Computed values

[GGA-PBEsol] BaNiAs (Cmce): volume = 23.5 Å³/atom
[r²SCAN] (110) Nd2AuSi3 surface (Imm2): surface energy = 1.19 J/m2
[r²SCAN] TmNi2Ge2 (I4/mmm): volume = 15.5 Å³/atom
[HSE] disodium tin trioxide (C2/c): calculated band gap = 4.39 eV; vs expt.: band gap 4.2 eV (powder, diffuse reflectance at room temperature)
[HSE06+D3] LuOAt (P4/nmm): calculated least direct gap = 3.67 eV, density = 9.75 g/cm³, energy above competing phases = -121 meV/atom
[r2SCAN+rVV10] hexagonal antiperovskite Ba3SbN: net magnetic moment = 0.00 μB/atom
[r²SCAN] SrAl2S4 (P21/c): formation energy = -1.63 eV/atom
[r²SCAN] Nb5B8S2 (P-3m1), (0001) surface: work function = 5.49 eV
[r²SCAN] Li2BeCl4 (Fd-3m): hole self-trapping energy = 0.94 eV, depth of the self-trapped hole's level = 2.74 eV
[DD-r2SCANH] potassium trichloride (Pnnm): calculated band gap = 5.53 eV
[r²SCAN] sodium lanthanum titanate (Pmc21): flatness of the equilibrium shape = 1.12
[r²SCAN] (011) KHg2-type SrAl2 surface: work function = 2.72 eV
[r²SCAN] (100) RhSn surface (P213): surface energy = 1.10 J/m2
[GGA-PBE] B2 ScRh (Pm-3m): net magnetic moment = 0.00 μB/atom
[r²SCAN] Th27As2O51 (I-4m2): volume = 15.4 Å³/atom
[r2SCAN+rVV10] Tl2CdO2Cl4 (Cm): density = 5.92 g/cm³, energy above competing phases = 37 meV/atom, cohesive energy = 2.92 eV/atom
[GGA-PBEsol] silver(I) selenate (Fd-3m): volume = 13.3 Å³/atom; vs expt.: Ag2SeO4 (Fddd): volume 14.60 Å³/atom (diffraction)
[GGA-PBEsol] SiC (4H polytype, thickness 7 µm, dopant density 1E+16 cm-3): energy above the binaries = 0.0 meV per atom
[r2SCAN+rVV10] (110) WOSe2 surface (P4/mbm): work function = 5.62 eV
[r²SCAN] BaHf2Pd2 (I4/mmm), non-spin-polarized: formation energy = -0.49 eV/atom
[PBEsol] Si: silicon with 1 As and 1 B added, and 3 Si removed, structure 632e16: energy from the start = -0.12 eV
[r²SCAN] Y2MgNi2 (P4/mbm): formation energy = -0.32 eV/atom
[HSE06, with the vacuum from r2SCAN+rVV10] (100) In3TaS4 surface (I-43m): ionisation energy by HSE06 at the most stable face = 6.47 eV, electron affinity by HSE06 = 3.91 eV
[r²SCAN] CaLaSi2 (Pmmn), (001) surface, another cut: surface energy = 0.70 J/m2